| Formula | Space group | Case | Theory | Remark | Result | measured |
|---|---|---|---|---|---|---|
| SnWS2Se2 | P2/m | - | rev-vdW-DF2 | - | unit-cell parameter a 5.719 Å; lattice constant b 3.484 Å; unit-cell parameter c 6.786 Å; mass density 6.455 g/cm^3; average nearest-neighbor distance ⟨dNN⟩ 2.509 Å; lattice angle β of the conventional cell 93.31 deg | - |
| Li2ScBiS4 | C2/m | - | PET-MAD-S 1.6+D3(BJ) (machine-learned potential) | without LO-TO splitting | highest Γ-point phonon frequency 325 cm⁻¹ | - |
| Mo2S3Te | P3m1, #156 | - | GLLB-SC | - | electron effective mass m* 0.57 m_0 | - |
| Sn2SiGeO8 | Cmmm, #65 | at 8 GPa | HSE06@PBE | - | calculated electronic band gap 3.74 eV | - |
| Au3Cu2Ag3 | P-4m2, #115 | - | EAM (force field) | - | atomic volume 15.7 A^3/atom | - |
| greenockite (CdS) | - | -1.5% biaxial strain in the (0001) plane | DFT (PBE) | - | atomic volume 25.7 A^3/atom | unstrained CdS (P63mc): volume 25.12 Å³/atom (diffraction) |
| TiZr2S6 | - | ultrathin sheet, -1.2% uniaxial strain in its plane, at right angles to a shortest lattice vector | DFT (PBEsol) | - | unit-cell parameter a 3.563 Å; lattice constant b 18.21 Å; average nearest-neighbor distance ⟨dNN⟩ 2.466 Å; vertical distance between the top and bottom atoms 2.986 Å; d_min(S–first shell) 2.405 Å; d_max from S to its first coordination shell 2.560 Å | - |
| GaS | Fm-3m, #225 | - | optB88-vdW | - | DOS within ~0.2 eV of EF 0.450 states/eV per atom | - |
| W3MoO12 | P4 | -3% uniaxial strain along [001] | PBE0@PBE | - | calculated smallest direct gap 2.670 eV | - |
| NaLiTaVO6 | R3, #146 | -1.2% biaxial strain in the (11-20) plane | PET-OMAD-S+D3(BJ) (machine-learned potential) | - | E_strained − E_unstrained 2.170 meV atom⁻¹; mean biaxial stress (tension positive) -2.866 GPa | - |
| Pt5Al3 | Pbam, #55 | -1.2% biaxial strain in the (001) plane | DFT (PBEsol) | - | atomic volume 14.2 A^3/atom | - |
| InGaAl2N4 | Pm, #6 | - | PET-OMAD-S (machine-learned potential) | - | ΔE vs. Pmm2 order 2.905 meV atom⁻¹ | - |
| Re3N | P-6m2, #187 | +2% biaxial strain in the (11-20) plane | PET-OMAD-S (machine-learned potential) | - | atomic volume 12.4 A^3/atom | - |
| Sm3NiSi2 | Pnma, #62 | - | DFT (PBE) | - | unit-cell parameter a 11.54 Å; lattice constant b 4.187 Å; unit-cell parameter c 11.52 Å | - |
| CoPt | Pm-3m, #221 | - | r2SCAN+rVV10 | - | atomic volume 13.7 A^3/atom | CoPt (P4/mmm): volume 13.34 Å³/atom (diffraction) |
| GeSi5 | P3m1, #156 | +0.75% biaxial strain in the (0001) plane | GW (G0W0 from PBE) | - | calculated electronic band gap 0.98 eV | - |
| Ca2ZrTiO6 | P4/mmm, #123 | on the lattice of Sr2ZrTiO6 | DFT (PBE) | - | calculated electronic band gap 1.59 eV | - |
| FeAs | P63/mmc, #194 | started as wurtzite | DFT (PBEsol) | not the ground state; doubtful | magnetization M 0.76 Bohr magnetons per atom | - |
| HfTaSi2 | R-3m, #166 | +2% uniaxial strain along [11-20], other dimensions held | DFT (PBEsol) | - | DOS within ~0.2 eV of EF 0.549 states/eV per atom; mean Fermi speed 4.686 10⁵ m/s; E_strained − E_unstrained 4.781 meV atom⁻¹; uniaxial stress (tension positive) 4.435 GPa | - |
| Ru2Pd3Si10 | I4/mmm, #139 | - | DFT-LDA | - | mass density 5.845 g/cm^3; average nearest-neighbor distance ⟨dNN⟩ 2.426 Å; unit-cell parameter a 3.986 Å; unit-cell parameter c 28.68 Å; average distance from the Pd site to its 8 nearest neighbors 2.475 Å | - |
| NbSnS4 | - | ultrathin sheet | DFT (PBE) | - | vacuum work function 5.70 eV | - |
| LiCuMn4S8 | F-43m, #216 | on the lattice of LiCuTi4S8 | DFT (PBEsol) | - | highest spin moment of any atom 2.454 μB | - |
| Ga3AlP2As2 | Pm | +1.6% biaxial strain in the (001) plane | PET-OMAD-S+D3(BJ) (machine-learned potential) | - | atomic volume 21.3 A^3/atom | - |
| Al5As3Sb2 | Imm2, #44 | - | DFT (PBE) | - | mass density 3.843 g/cm^3; average nearest-neighbor distance ⟨dNN⟩ 2.522 Å; unit-cell parameter a 4.197 Å; lattice constant b 21.02 Å; unit-cell parameter c 5.908 Å; average distance from the Al site to its 4 nearest neighbors 2.571 Å | - |